compound	symmetry	case	theory	remark	result	experiment
Se6TeZn7	Imm2	-	r²SCAN	-	cell volume per atom 23.5 Å^3/atom	-
Ir5RhSi4	C2/m	+2.4% (001) biaxial strain	PBEsol	-	lowest zone-centre optic mode frequency (negative when imaginary) 73.22 cm⁻¹	-
3R-MoSe2	R3m	-1% uniaxial strain along [11-20]	r²SCAN+D3(BJ)	-	cell volume per atom 20.3 Å^3/atom	-
Al2MgO4 spinel	Fd-3m	+2% uniaxial deformation along [110]	PBEsol	without LO-TO splitting	highest optical phonon frequency at Γ 734 cm⁻¹	unstrained Al2MgO4 (cubic spinel, Fd-3m): highest zone-centre phonon = 782 cm⁻¹ (single crystal, Raman spectroscopy)
GeHf2N4	I-42d	-	PBEsol	-	polycrystalline shear wave velocity 2.880 km s⁻¹; Debye temperature from elastic constants 411.7 K	-
NbPd2	Immm	-	PBEsol	-	formation energy -0.46 eV atom⁻¹	-
Cs2MoO2S2	C2/c	-	r²SCAN	-	lattice parameter a 11.98 Å; lattice parameter b 7.731 Å; c-axis length 10.22 Å; crystal density 3.730 g/cm3; average nearest-neighbour interatomic distance 2.260 Å; lattice parameter β (conventional cell) 120.5 degrees	-
O2Pb	Pnma	-	r²SCAN	-	formation energy -0.90 eV atom⁻¹	O2Pb (P42/mnm): formation enthalpy = -276.65 kJ/mol (298 K)
AlNbW	Imma	-	PET-OMat-S (machine-learned potential)	without LO-TO splitting	highest optical phonon frequency at Γ 505 cm⁻¹	-
C4PbSi4Sn	P3m1	fixed GeSi4C4Sn cell	PBEsol	-	calculated energy gap 0.00 eV	-
Fe2Ga3	P-3m1	-	r²SCAN	without LO-TO splitting	highest optical phonon frequency at Γ 294 cm⁻¹	-
SSe3Sn2	P-3m1	-	r²SCAN+rVV10	without LO-TO splitting	highest optical phonon frequency at Γ 299 cm⁻¹	-
RbKTl2BrCl3	Pm	-	r²SCAN	-	cell volume per atom 34.7 Å^3/atom	-
GeSSe	I212121	-	LDA	doubtful: it relaxed to a cell whose proportions differ from the given one's by over 8%	lowest zone-centre optic mode frequency (negative when imaginary) 46.31 cm⁻¹	-
Mg4O8SiSn	P3m1	-	TPSS	-	calculated energy gap 2.97 eV	-
RbKZn2As2	P-3m1	-	revTPSS	-	formation energy -0.41 eV atom⁻¹	-
Cs2CaH2F2	I4/mmm	at 2 GPa	PBE0+SOC	-	calculated Eg (direct) 5.300 eV	-
ClCs2I4K3	Immm	-	SCAN+rVV10	doubtful: it includes the strain energy of another functional's geometry	formation energy -1.92 eV atom⁻¹	-
ScAuS2	R3m	-	EV93	-	calculated Eg (direct) 1.707 eV	-
Y3GaN	Pm-3m	-0.8% uniaxial strain along [001]	PBEsol	-	ρ0 × λ (∥ c) 22.66 10⁻¹⁶ Ω m²; strain-induced change in total energy 0.818 meV/atom; σ (uniaxial, tension positive) -1.614 GPa	-
CdAl2Se3Te	P1	-	BEEF-vdW	-	cell volume per atom 28.9 Å^3/atom	-
SZn	P63mc	-0.5% uniaxial deformation along [1-100]	CAM-B3LYP	-	calculated energy gap 6.02 eV	unstrained SZn (zincblende, F-43m): band gap = 3.66 eV (300 K)
Cl4Cs2RbTl	I4/mmm	+2% uniaxial deformation along [001]	LDA	without LO-TO splitting	highest optical phonon frequency at Γ 153 cm⁻¹	-
In2RbSe2Tl	P-1	-	HSE06	-	formation energy -0.66 eV atom⁻¹	-